{"formula": "triclinic Fe7Al12", "sg": "P-1", "xc": "r²SCAN", "volume per atom [Å3/atom]": 13.5}
{"formula": "monoclinic Hf4Zn2O", "sg": "C2/m", "xc": "r²SCAN", "volume per atom [Å3/atom]": 16.7}
{"formula": "hcp zinc metal", "sg": "P63/mmc", "xc": "vdW-DF-cx", "volume per atom [Å3/atom]": 14.3, "experimental value": "volume = 15.21 Å³/atom (diffraction)"}
{"formula": "Ga2Sb2C4N2H16Se7", "sg": "C2/c", "xc": "r2SCAN+rVV10", "volume per atom [Å3/atom]": 14.7}
{"formula": "FeCoP", "sg": "Pnma", "xc": "r²SCAN", "volume per atom [Å3/atom]": 10.8}
{"formula": "orthorhombic La2InTe", "sg": "Cmcm", "xc": "r²SCAN", "volume per atom [Å3/atom]": 33.9}
{"formula": "monoclinic Ca2RuIrO6", "sg": "C2/m", "xc": "r²SCAN", "volume per atom [Å3/atom]": 11.2}
{"formula": "cubic Ti3MoN4", "sg": "Pm-3m", "xc": "HSE", "volume per atom [Å3/atom]": 9.5}